Task: estimate the DFT-r2SCAN result for CsIn4I5 [I4/m].
Answer: mean atomic volume 45.9 A^3/atom

Task: estimate the r2SCAN+rVV10 result for orthorhombic Mg2CdPd3Zn2 [Immm, orthorhombic].
Answer: mean atomic volume 15.4 A^3/atom

Q: What does DFT-HSE06 give for tetragonal ScTiAu4Al2 [P4/mmm, tetragonal]?
A: The mean atomic volume is 17.0 A^3/atom.

Task: estimate the DFT-HSE06 result for Ge2Sn3Si2C [Amm2].
Answer: mean atomic volume 23.1 A^3/atom

Q: What does SevenNet-0 (machine-learned potential) give for Ge2BiSbSe5 [Cm] (-1% uniaxial strain along [100])?
A: The mean atomic volume is 28.0 A^3/atom.

Q: What does r2SCAN+D3(BJ) give for monoclinic TaTiHf3NbSi4 [Pm, monoclinic]?
A: The mean atomic volume is 16.4 A^3/atom.

Q: What does MS1 give for KNaSnF6 [P312]?
A: The mean atomic volume is 17.7 A^3/atom.
Experiment gives KNaSnF6 (Pna21) a volume of 15.98 Å³/atom (diffraction).

Task: estimate the DFT-r2SCAN result for anti-NiAs-type niobium mononitride.
Answer: mean atomic volume 10.7 A^3/atom
Measurements on it find a volume of 10.55 Å³/atom (diffraction).

Q: What does r2SCAN+rVV10 give for orthorhombic LuO3 [Cmcm, orthorhombic] (ε_biax = -2% in the (001) plane)?
A: The mean atomic volume is 10.8 A^3/atom.

Task: estimate the DFT (LDA) result for MgCoB [P4/nmm].
Answer: mean atomic volume 11.3 A^3/atom

Task: estimate the DFT-r2SCAN result for tetragonal Li2Mg2SbBi [P4mm, tetragonal].
Answer: mean atomic volume 24.8 A^3/atom

Q: What does DFT (LDA) give for elemental bismuth-I (ε_biax = -1.6% in the (11-20) plane)?
A: The mean atomic volume is 33.1 A^3/atom.
Experimentally, unstrained Bi (R-3m) has a volume of 35.39 Å³/atom (diffraction).